DFT results

Task: estimate the r2SCAN meta-GGA result for beta-Mg3As2 in P-3m1.
Answer: volume 21.2 Å³/atom
In experiments on Mg3As2 (Pn-3m), the volume is 22.70 Å³/atom (diffraction).

Task: estimate the PBE+U result for F12KMn4Na3 in Pm.
Answer: volume 13.8 Å³/atom

Task: estimate the revPBE result for Ga3AlP2Sb2 in Amm2.
Answer: volume 25.8 Å³/atom

Q: What does r2SCAN+SOC give for Mo2C in Pbcn?
A: The volume is 12.4 Å³/atom.

Q: What does DFT-LDA give for HfS3Se3Sn2 in P3m1?
A: The volume is 22.6 Å³/atom.

Q: What does PET-OMat-S (machine-learned potential) give for wurtzite MgO in P63mc (+3% biaxial strain in the (11-20) plane)?
A: The volume is 12.6 Å³/atom.
In the lab, unstrained MgO (Fm-3m) shows a volume of 9.35 Å³/atom (300 K, diffraction).

Task: estimate the DFT (PBEsol) result for ZnCdGa4O8 in F-43m.
Answer: volume 11.0 Å³/atom

Task: estimate the PBE+D3 result for β-silicon nitride (+0.75% isotropic strain within the (0001) plane).
Answer: volume 10.7 Å³/atom
In experiments on unstrained Si3N4 (P63/m), the volume is 10.42 Å³/atom (diffraction).

Task: estimate the r2SCAN meta-GGA result for AlRu8Ta3 in R3m.
Answer: volume 15.2 Å³/atom

Task: estimate the r2SCAN meta-GGA result for CdSe2Zn in P3m1.
Answer: volume 25.7 Å³/atom

Q: What does DFT (PBE) give for CoNi2PtSi4 in P21/m?
A: The volume is 12.9 Å³/atom.

Q: What does DFT (PBEsol) give for CoNiAl2 in P4/mmm (+3% biaxial strain in the (001) plane)?
A: The volume is 11.7 Å³/atom.

Task: estimate the MACE-MPA-0 (machine-learned potential) result for InGa7PAs7 in Cm.
Answer: volume 24.1 Å³/atom

Q: What does r2SCAN meta-GGA give for AlGaSb2 in P-4m2 (-3% isotropic strain within the (001) plane)?
A: The volume is 28.3 Å³/atom.

Q: What does SevenNet-l3i5 (machine-learned potential) give for GaLa2O6Sc in P4/mmm?
A: The volume is 12.7 Å³/atom.

Q: What does MACE-MPA-0 (machine-learned potential) give for InN3Sc2 in Immm?
A: The volume is 11.9 Å³/atom.